Computed values

Pb2GeS2Se (P3m1) | PET-OMAD-S (machine-learned potential) | cell volume per atom 24.3 Å^3/atom
BaSr2Co2O6 (I4/mmm) | PBE+U | cell volume per atom 14.7 Å^3/atom
cubic perovskite SrSnO3 | WC | cell volume per atom 13.4 Å^3/atom; vs measured: SrSnO3 (Pnma): volume 13.07 Å³/atom (diffraction)
InAsO4 (Cmcm) | SevenNet-0 (machine-learned potential) | cell volume per atom 13.8 Å^3/atom
B20 NiSi (P213) | PBEsol | cell volume per atom 11.2 Å^3/atom; vs measured: NiSi (Pnma): volume 12.10 Å³/atom (diffraction)
fergusonite LaNbO4 (C2/c), +1.5% biaxial strain in the (001) plane | PBEsol | cell volume per atom 13.8 Å^3/atom; vs measured: unstrained LaNbO4 (C2/c): volume 13.95 Å³/atom (diffraction)
MgZnSe2 (P3m1) | PET-MAD-S 1.6 (machine-learned potential) | cell volume per atom 24.5 Å^3/atom
WMoNi2 (Pmm2), -0.8% biaxial strain in the (100) plane | PET-OMat-S (machine-learned potential) | cell volume per atom 13.1 Å^3/atom